Computed values

Ti7In4 (R-3m) (-0.5% uniaxial strain along [0001]) was studied in BEEF-vdW (remark: doubtful), where its largest single-site spin moment (m_max) equals 0.473 μ_B.

Within DFT-HSE06, HgMn₂Zn₂STe₄ (P1) is found to have a largest single-site spin moment (m_max) of 4.501 μ_B.

Within r2SCAN+rVV10, YCr2AlO6 (R3) (R3 order with 62% unlike pairs) (remark: not the ground state) is found to have a largest single-site spin moment (m_max) of 2.587 μ_B and an energy relative to the R3 ordering with 100% unlike pairs of -2.207 meV per atom.

Within mBEEF, Cs₃RbRhO₄ (Cm) is found to have a largest single-site spin moment (m_max) of 1.622 μ_B.

Within PBEsol+SOC, Gd₂S₂Te (I4/mmm) is found to have a largest single-site spin moment (m_max) of 6.722 μ_B and a maximum on-site orbital magnetic moment (absolute value) of 0.056 μ_B.

KNaMnCl₆ (C2) (spins parallel) was studied in PBEsol+U, where its largest single-site spin moment (m_max) equals 3.387 μ_B.

Within DFT-HSE06, CsRbNiCl5 (Imm2) is found to have a largest single-site spin moment (m_max) of 0.949 μ_B.

BaCrPO₆ (P312) (on the lattice of BaMoPO6) was studied in WC, where its largest single-site spin moment (m_max) equals 1.061 μ_B.

Cu₄As₆N₁₂O (I4̄3m) (at 6 GPa) was studied in DFT-r2SCAN, where its largest single-site spin moment (m_max) equals 0.552 μ_B.

HfZrV2Se8 (P2/m) (at 1 GPa) was studied in HSE06+D3(BJ), where its largest single-site spin moment (m_max) equals 1.405 μ_B.

Within mBJ, MnZnGa₄O₈ (F4̄3m) (+2% biaxial strain in the (111) plane) is found to have a largest single-site spin moment (m_max) of 4.497 μ_B.

KRuO₃ (P2₁/c) (+1% biaxial strain in the (001) plane) was studied in DFT-r2SCAN (remark: doubtful: two programs disagree under PBEsol), where its largest single-site spin moment (m_max) equals 0.492 μ_B and its elastic strain energy equals 0.645 meV per atom.

Au₂Co₂TeO₆ (C2/m) (+4.5% biaxial strain in the (010) plane, other dimensions held) was studied in DFT-r2SCAN, where its largest single-site spin moment (m_max) equals 2.683 μ_B and its half-trace of the in-plane stress tensor (compression negative) equals 9.620 GPa.

When CrB2 (hexagonal C32 (AlB2-type), P6/mmm) is measured, the ordered moment is 0.5 μB (single crystal, for Cr, neutron scattering). Within MGGAC, chromium diboride (CrB₂) (Cmmm) (spins up-up-down-down) is found to have a largest single-site spin moment (m_max) of 2.132 μ_B.

chromium thiochloride (CrSCl) (Pmmn) was studied in DFT-HSE06, where its largest single-site spin moment (m_max) equals 2.830 μ_B.

Within LDA+U, Y2MnZrS6 (R3) (spins parallel) is found to have a largest single-site spin moment (m_max) of 4.267 μ_B.

Within DFT-HSE06, V4O9 (Pnma) (+1.5% uniaxial strain along [010]) is found to have a largest single-site spin moment (m_max) of 0.825 μ_B.

V₂OH₂F₂ (C2/c) (+3.6% shear strain between [010] and [001]) was studied in DFT (LDA), where its largest single-site spin moment (m_max) equals 1.834 μ_B.

copper(II) metasilicate (CuSiO₃) (Pmma) (-2.4% biaxial strain in the (001) plane, other dimensions held) was studied in mBEEF (remark: not the ground state), where its largest single-site spin moment (m_max) equals 0.712 μ_B.

Within DFT-PBEsol, FeVP₂O₈F₂ (P1̄) is found to have a largest single-site spin moment (m_max) of 3.800 μ_B.

neodymium tritelluride (NdTe₃) (Cmcm) was studied in HSE06+D3(BJ), where its largest single-site spin moment (m_max) equals 2.873 μ_B.

NaMoIn₂F₆ (Fm3̄m) was studied in PBEsol+SOC, where its largest single-site spin moment (m_max) equals 2.493 μ_B and its maximum on-site orbital magnetic moment (absolute value) equals 0.077 μ_B.

Within vdW-DF2, C30H15IN9 (P1) (at 1 GPa) (remark: doubtful: the cell isn't fully relaxed) is found to have a largest single-site spin moment (m_max) of 0.062 μ_B.

Mn₂CuGe (P4/mmm) (spins up-up-down-down) was studied in AM05, where its largest single-site spin moment (m_max) equals 2.610 μ_B and its energy relative to the ferromagnetically initialized state equals 59.08 meV per Mn atom.

Rb2LiCrI6 (P-3m1) was studied in AM05, where its largest single-site spin moment (m_max) equals 2.994 μ_B.

Experiment gives UPt2Si2 (P4/nmm) an ordered moment of 1.93 μB (for U, the component along c, beside a modulation of 0.72 μB, at 2.3 K, by neutron diffraction, on a single crystal). Within DFT-r2SCAN, UPt₂Si₂ (I4/mmm) is found to have a largest single-site spin moment (m_max) of 2.330 μ_B.

Within DFT-HSE06, Mg₄CrSTe₄ (I4̄) is found to have a largest single-site spin moment (m_max) of 3.727 μ_B.

FeBi2F8 (C2/m) was studied in r2SCAN0, where its largest single-site spin moment (m_max) equals 3.625 μ_B.

Within r2SCAN+rVV10, CrMn₂I₆ (C2/m) is found to have a largest single-site spin moment (m_max) of 4.479 μ_B.

cupric molybdate (CuMoO₄) (C2/c) was studied in HISS, where its largest single-site spin moment (m_max) equals 0.808 μ_B.

SrMnF₆ (P312) was studied in WC, where its largest single-site spin moment (m_max) equals 2.675 μ_B.

Cs₂KMoF₆ (Fm3̄m) was studied in WC, where its largest single-site spin moment (m_max) equals 2.435 μ_B.